formula, space group, case, theory, result, expt.
rhombohedral MoNb4C2N3, R-3m, under 5 GPa, vdW-DF-cx, calculated band gap 0.0 eV, -
tetragonal SrPbTi2O6, I4mm, -, GGA-PBEsol, direction-averaged hole mass mh (harmonic mean) 0.952 m₀, -
cubic LiMn2S4, Fd-3m, -, GGA-PBE, net magnetic moment μ 0.7 Bohr magnetons per atom, -
B2 NiSi, Pm-3m, -, r²SCAN, D(E) averaged from about 0.2 eV below to about 0.2 eV above EF 0.230 states/eV per atom; mean Fermi speed 7.309 10⁵ m/s, -
LiCl, P63mc, -, PBE+D3, average volume per atom 20 Å³ per atom, LiCl (Fm-3m): volume 17.00 Å³/atom (diffraction)
Bi2Te3, -, atomically thin sheet, HSE06@PBE, ionisation energy 5.7 eV, -
hexagonal RuSi, P63/mmc, under 4.5 GPa, GGA-PBE, ρ_calc 7.639 g/cc; mean nearest-neighbour (NN) spacing 2.418 angstrom; minimum nearest-neighbour distance for Ru 2.418 angstrom, RuSi (cubic) at ambient pressure: density 8.246 g/cm³
orthorhombic Mg3Se2S, Imm2, -, GGA-PBE, VRH shear modulus G 17.40 GPa; Hill Young's modulus EH 46.64 GPa; νH 0.340; polycrystalline longitudinal sound velocity 5.021 km/s; transverse sound velocity vt of the polycrystalline aggregate 2.472 km/s, -
ω-Ti, -, biaxially strained by +1% in the (10-10) plane, r²SCAN, D(E) averaged from about 0.2 eV below to about 0.2 eV above EF 0.808 states/eV per atom; elastic strain energy 2.684 meV/atom; mean in-plane stress σ∥ (positive = tensile) 2.415 GPa, -
monoclinic CaCrNbO5, C2/c, -, PBE+U, net magnetic moment μ 0.0 Bohr magnetons per atom, -
trigonal AlMoC, P31m, -, PET-MAD-S 1.6 (machine-learned potential), c44 83.62 GPa, -
α-PbO2-type TiO2, -, under uniaxial strain of +1% in the [010] direction, Buckingham (force field), average volume per atom 10 Å³ per atom, unstrained TiO2 (P42/mnm): volume 10.38 Å³/atom (diffraction)